Calculated properties

HSE06 predicts that Cu₂AlBSe₄ (I4̄) has a computed smallest direct gap of 2.648 eV and a hole mass (harmonic mean over directions) of 0.488 m_e. r2SCANh predicts that cubic double perovskite strontium aluminum tantalate ((110) in-plane biaxial strain of +3%) has a computed smallest direct gap of 4.717 eV. r2SCAN+D3(BJ) gives the scandium zinc gallium oxide ScZn₃GaO₆ (R3m) a computed smallest direct gap of 2.167 eV. LDA predicts that Ag₂B₂SeTe₃ (C2) (+3% biaxial (001) strain at constant perpendicular cell length) has a computed smallest direct gap of 0.991 eV. rVV10 gives ordered Ga₀.₈₇₅Al₀.₁₂₅S (P3m1) (+0.5% uniaxial strain parallel to [112̄0]) a computed smallest direct gap of 1.165 eV. HSE06 gives KLaSTe (R3m) a computed smallest direct gap of 2.943 eV. PBEsol gives the magnesium potassium indium sulfide Mg₂KInS₄ (I4̄2m) (constrained to the Mg₂AgInS₄ lattice) a computed smallest direct gap of 2.743 eV. DD-r2SCANH predicts that PbMg₃SeTe₃ (Pmm2) has a computed smallest direct gap of 2.953 eV. SCAN+rVV10 predicts that Ba2ScAgO4 (P4/mmm) has a computed smallest direct gap of 2.405 eV. HSE06 gives Li2O (Fm-3m) (-1.5% biaxial strain in the (110) plane) a computed smallest direct gap of 7.279 eV. r²SCAN gives LuIn2AuO6 (P-1) a computed smallest direct gap of 2.116 eV. LDA gives CsRbSe2 (Pmc21) a computed smallest direct gap of 1.148 eV. HSE06 gives CdSn2Se2Te (P3m1) (+3% biaxial strain in the (0001) plane, other dimensions held) a computed smallest direct gap of 0.518 eV, an energy relative to the unstrained cell of 14.27 meV/atom and a mean in-plane stress, positive in tension of 2.603 GPa. AM05 predicts that the cadmium mercury zinc telluride Cd₃HgZn₂Te₆ (P3m1) (pressure: 1 GPa) has a computed smallest direct gap of 0.279 eV. r2SCAN0 predicts that the magnesium zinc nitride Mg₂ZnN₂ (I4/mmm) has a computed smallest direct gap of 2.379 eV. LAK gives the magnesium beryllium lead phosphide MgBePb₂P₄ (I4̄) a computed smallest direct gap of 0.727 eV. TASK predicts that Ge (P43212) (+1.12% shear strain between [110] and [001]) has a computed smallest direct gap of 1.052 eV. LDA predicts that ZrSSe (P3m1) has a computed smallest direct gap of 1.107 eV. AM05 gives CdBiO₂I (I4mm) a computed smallest direct gap of 1.815 eV. Experiment gives CdBiO2I (alloy, I4/mmm) a band gap of 2.52 eV (nanostructure, optical absorption edge). r2SCAN+D4 gives BeZn4S4Se (R3m) a computed smallest direct gap of 2.430 eV. PBEsol gives Cs₃TeF (Pm3̄m) a computed smallest direct gap of 2.223 eV. LDA gives NaBO2 (Cc) a computed smallest direct gap of 4.110 eV. HSE06 predicts that the strontium copper arsenide SrCuAs (P6₃/mmc) has a computed smallest direct gap of 0.929 eV. GW (G₀W₀@HSE06) predicts that the vanadium molybdenum oxide V₂MoO₈ (Cmm2) (-0.75% uniaxial strain parallel to [010]) has a computed smallest direct gap of 3.101 eV.